At the PBEsol level, MoP (P-6m2) (+1.6% uniaxial strain along [0001], other dimensions held) shows an average DOS within approximately ±0.2 eV of the Fermi level of 0.383 states/eV per atom, an average vF of 6.321 10⁵ m/s, an energy difference ΔE with respect to the unstrained lattice of 5.529 meV/atom and a tension-positive uniaxial stress of 7.969 GPa.
At the PBE level, Sn2InAgLi4 (R-3m, no. 166) (+0.75% strain applied along the [11-20] axis) shows an average DOS within approximately ±0.2 eV of the Fermi level of 0.336 states/eV per atom, an energy difference ΔE with respect to the unstrained lattice of 0.129 meV/atom and a tension-positive uniaxial stress of 0.375 GPa.
According to PBE, InNa3 (I4/mmm, no. 139) (6 GPa) has an average DOS within approximately ±0.2 eV of the Fermi level of 0.459 states/eV per atom and an average vF of 6.412 10⁵ m/s.
According to PW91, SiC (silicon carbide) (P-6m2, no. 187) has an average DOS within approximately ±0.2 eV of the Fermi level of 0.292 states/eV per atom, an average vF of 10.65 10⁵ m/s and an E − EZB of 1337 meV/atom.
At the r2SCAN level, WZrC2 (R-3m, no. 166) shows an average DOS within approximately ±0.2 eV of the Fermi level of 0.273 states/eV per atom and an average vF of 6.078 10⁵ m/s.
According to r2SCAN, TiHfN2 (P4/mmm, no. 123) has an average DOS within approximately ±0.2 eV of the Fermi level of 0.399 states/eV per atom, an average vF of 7.591 10⁵ m/s, a Voigt–Reuss–Hill shear modulus of 183.9 GPa, a Young's modulus E in the Hill approximation of 455.1 GPa, an elastic modulus C11 of 530.6 GPa and an elastic modulus C12 of 212.7 GPa.
According to PBE+D3(BJ), Bi2Pd (I4/mmm) (-3.6% uniaxial strain along [110], other dimensions held) has an average DOS within approximately ±0.2 eV of the Fermi level of 0.386 states/eV per atom, an average vF of 9.351 10⁵ m/s, an energy difference ΔE with respect to the unstrained lattice of 10.57 meV/atom and a tension-positive uniaxial stress of -3.983 GPa.
According to r2SCAN, Sr2IrO4 (distrontium iridium tetroxide) (I4/mmm, no. 139) (3 GPa) has an average DOS within approximately ±0.2 eV of the Fermi level of 0.494 states/eV per atom.
According to r2SCAN, SnC (tin carbide) (Cm, no. 8) (remark: doubtful) has an average DOS within approximately ±0.2 eV of the Fermi level of 0.315 states/eV per atom.
According to r2SCAN, L11 CuPt (R-3m, no. 166) has an average DOS within approximately ±0.2 eV of the Fermi level of 0.389 states/eV per atom and an average vF of 8.025 10⁵ m/s.
According to optB86b-vdW, NiCoRuSi6 (I4mm, no. 107) has an average DOS within approximately ±0.2 eV of the Fermi level of 0.377 states/eV per atom.
According to BLYP, CoFeB (Ima2) has an average DOS within approximately ±0.2 eV of the Fermi level of 0.655 states/eV per atom, a spin polarisation near the Fermi level of -28.83 % and a maximum spin magnetic moment on a single atom of 2.208 Bohr magnetons.
At the PBE level, PbNbCSn (P3m1) shows an average DOS within approximately ±0.2 eV of the Fermi level of 0.639 states/eV per atom.
At the PBE+D3(BJ) level, TiS2 (titanium disulfide) (P-3m1, no. 164) shows an average DOS within approximately ±0.2 eV of the Fermi level of 0.179 states/eV per atom and an average vF of 3.336 10⁵ m/s.
According to PBEsol, cubic ETO (ε_biax = -2.4% in the (110) plane) (remark: doubtful) has an average DOS within approximately ±0.2 eV of the Fermi level of 0.713 states/eV per atom and a spin polarisation near the Fermi level of 74.05 %.
At the SCAN level, NiSb2 (Pnnm) shows an average DOS within approximately ±0.2 eV of the Fermi level of 0.407 states/eV per atom.
At the WC level, PtFe2Mn (P3m1, no. 156) (at the lattice parameters of MnFe2Co) (remark: doubtful) shows an average DOS within approximately ±0.2 eV of the Fermi level of 0.988 states/eV per atom and an average vF of 3.522 10⁵ m/s.
At the AM05 level, collapsed tetragonal LaFe2As2 (I4/mmm) shows an average DOS within approximately ±0.2 eV of the Fermi level of 0.712 states/eV per atom.
According to AM05, Ti2WHfSi4 (Pm, no. 6) (+1.6% strain applied along the [100] axis) has an average DOS within approximately ±0.2 eV of the Fermi level of 0.538 states/eV per atom.
At the WC level, Ni2PtCoRu4 (P4/mmm, no. 123) shows an average DOS within approximately ±0.2 eV of the Fermi level of 1.371 states/eV per atom, a spin polarisation near the Fermi level of -7.26 % and a maximum spin magnetic moment on a single atom of 1.255 Bohr magnetons.
According to PBE, CaNa4CS (P-6m2, no. 187) (applied [11-20]–[0001] shear of +1.5%) (remark: doubtful) has an average DOS within approximately ±0.2 eV of the Fermi level of 0.122 states/eV per atom.
According to LDA (VWN), NbTaN2 (P3m1, no. 156) has an average DOS within approximately ±0.2 eV of the Fermi level of 0.253 states/eV per atom and an average vF of 3.296 10⁵ m/s.
According to BLYP, Ta3NbRu4 (Pmmm) (at 3 GPa) has an average DOS within approximately ±0.2 eV of the Fermi level of 0.889 states/eV per atom.
At the PBE level, ZrNbN2 (P4/mmm) (-2% uniaxial strain along [110]) shows an average DOS within approximately ±0.2 eV of the Fermi level of 0.443 states/eV per atom, an energy difference ΔE with respect to the unstrained lattice of 8.337 meV/atom and a tension-positive uniaxial stress of -12.26 GPa.
According to PBE, IrRu (P4/mmm, no. 123) (applied [001]–[110] shear of +0.75%) has an average DOS within approximately ±0.2 eV of the Fermi level of 0.939 states/eV per atom, an average vF of 6.664 10⁵ m/s, an energy difference ΔE with respect to the unstrained lattice of 0.676 meV/atom and a shear stress component of 2.035 GPa.
According to PBE, CuNi2Mo (P-6m2, no. 187) has an average DOS within approximately ±0.2 eV of the Fermi level of 0.944 states/eV per atom, an average vF of 3.410 10⁵ m/s, a directionally averaged bare plasma frequency of 5.267 eV, an in-plane Drude plasma frequency of 5.670 eV, a bare c-axis plasma frequency ωp,c of 4.353 eV and a product of resistivity and electron mean free path, averaged over directions of 8.201 10⁻¹⁶ Ω m².
According to r2SCAN, InAu2Tm (Fm-3m, no. 225) (at the lattice parameters of TmCu2In) has an average DOS within approximately ±0.2 eV of the Fermi level of 2.263 states/eV per atom, an average vF of 1.727 10⁵ m/s, a spin polarisation near the Fermi level of -82.16 % and a maximum spin magnetic moment on a single atom of 1.617 Bohr magnetons.
According to RPBE, Co2KSe2 (I4/mmm, no. 139) (1.5 GPa) (remark: doubtful: it relaxed to a cell whose proportions differ from the given one's by over 8%) has an average DOS within approximately ±0.2 eV of the Fermi level of 0.785 states/eV per atom, a spin polarisation near the Fermi level of -57.86 % and a maximum spin magnetic moment on a single atom of 2.075 Bohr magnetons. In experiments on Co2KSe2 (I4/mmm) at ambient pressure, the ordered moment is 0.6 μB (for Co, powder neutron diffraction).
According to PBEsol, ReMoS6 (P4/m, no. 83) (6 GPa) has an average DOS within approximately ±0.2 eV of the Fermi level of 0.344 states/eV per atom.
At the revTPSS level, SnGe5 (I-4m2, no. 119) shows an average DOS within approximately ±0.2 eV of the Fermi level of 0.042 states/eV per atom.
According to TPSS, NiSi (nickel monosilicide) (Pmmn, no. 59) has an average DOS within approximately ±0.2 eV of the Fermi level of 0.272 states/eV per atom and an average vF of 5.949 10⁵ m/s.
According to PBEsol, Ru3VZr2Si3 (Amm2, no. 38) has an average DOS within approximately ±0.2 eV of the Fermi level of 0.630 states/eV per atom, a spin polarisation near the Fermi level of 13.51 % and a maximum spin magnetic moment on a single atom of 0.841 Bohr magnetons.